1. Ga2In2As2PSb in P2: SevenNet-l3i5 (machine-learned potential) elastic Debye temperature 248.0 K
2. Pb5SeTe4 in C2/m, (010)-plane biaxial strain: +1%: PET-OMat-S (machine-learned potential) volume 34.8 Å³ per atom
3. InAlP2 in P-4m2, (110)-plane biaxial strain: +1.5%: SevenNet-l3i5 (machine-learned potential) energy relative to the unstrained cell 3.386 meV/atom, mean in-plane stress, positive in tension 1.532 GPa
4. CsCl-type iron monosilicide, (110)-plane biaxial strain: +1%: DFT-PBEsol lowest optical phonon at the zone centre (negative if imaginary) 294.4 cm⁻¹
5. Cs3RbTlBr5 in P1: HSE12s (remark: doubtful) mean electron mass 0.73 electron masses
6. Cd2InPN4 in Pmn21: MACE-MPA-0 (machine-learned potential) volume 13.9 Å³ per atom
7. Au in Fm-3m, -0.75% uniaxial strain along [111]: DFT (LDA) density of states within about 0.2 eV of the Fermi level 0.292 states/eV per atom, mean Fermi velocity 13.19 10⁵ m/s, Drude plasma energy (mean over directions) 8.818 eV, Drude plasma energy (in the basal plane) 8.821 eV, Drude plasma energy (along c) 8.811 eV, resistivity times mean free path, ρλ (mean over directions) 8.473 10⁻¹⁶ Ω m² [measured: unstrained Au (Fm-3m): plasma energy 9.02 eV (Drude fit to measurements, epsilon infinity taken as 1), plasma energy 8.6 eV (Drude model), plasma energy 8.89 eV (Drude fit to optical data)]
8. KNa2CuO2 in I4/mmm: AFQMC cohesive energy 3.265 eV/atom
9. Cd2Zn2S3Te in R3m: MACE-MPA-0 (machine-learned potential) volume 25.3 Å³ per atom
10. Ga2O3 in R3m, -1.5% biaxial strain in the (0001) plane: MACE-MPA-0 (machine-learned potential) volume 10.4 Å³ per atom [measured: unstrained Ga2O3 (C2/m): volume 10.44 Å³/atom (273 K, diffraction)]
11. BiGaO3 in Pcca, (010)-plane biaxial strain: +1.5%: r2SCAN+D4 calculated smallest direct gap 2.389 eV
12. YLuV2O8 in I-4: hybrid DFT (HSE06) lowest optical phonon at the zone centre (negative if imaginary) 125.4 cm⁻¹
13. Cu2In2STeSe2 in C2: DFT (r2SCAN) energy of formation -0.52 eV per atom
14. MgZnS2 in R3m: OFR2 energy of formation -1.19 eV per atom
15. Sr2Mg2Pd2Sn3Ge in C2: DFT (r2SCAN) density 5.978 g/cm³, mean distance to the nearest neighbour 2.815 Å, lattice constant a 6.417 Å, lattice constant b 11.75 Å, lattice constant c 6.378 Å, β of the conventional cell 90.81 °
16. Ca2Mg2AsSe2Cl in Imm2: DFT-PBEsol (remark: without LO-TO splitting) top optical phonon 274 cm⁻¹
17. hafnium zirconate (HfZrO4) in Pmmn, superlattice with 2/2 periodicity: DFT (r2SCAN) density 8.249 g/cm³, mean distance to the nearest neighbour 2.067 Å, lattice constant a 3.589 Å, lattice constant b 3.589 Å, lattice constant c 10.43 Å, mean distance from Zr to its 4 nearest neighbours 2.070 Å
18. zinc-blende CdSe in F-43m, +1.2% biaxial strain in the (110) plane: PBEsol+D3(BJ) volume 27.5 Å³ per atom [measured: unstrained CdSe (P63mc): volume 28.05 Å³/atom (diffraction)]
19. Lu3SeP2 in Immm: PET-OMat-S (machine-learned potential) bulk modulus 91 GPa
20. GeSi7 in R3m, using the SnSi7 cell parameters: hybrid DFT (HSE06) calculated band gap 1.19 eV
21. Ca3Mg2Al in P4/mmm: BEEF-vdW density of states within about 0.2 eV of the Fermi level 0.701 states/eV per atom
22. LaYO4 in P1: hybrid DFT (HSE06) mean distance from Y to its 4 nearest neighbours 2.237 Å
23. titanium monosilicide (TiSi) in P4/mmm, using the TiAl cell parameters: AM05 mean Fermi velocity 4.335 10⁵ m/s
24. Hg2Zn4TeSSe4 in C2, +1.2% shear strain between [100] and [010]: PET-MAD-S 1.6 (machine-learned potential) energy relative to the unstrained cell 0.353 meV/atom, shear stress 0.378 GPa